Benchmark for P4O7 (P21/c)

Volume
- measured: 15.11 Å³/atom (diffraction)
- measured: 15.12 Å³/atom (diffraction)
- calculated, r2SCAN+rVV10: 13.84 Å³/atom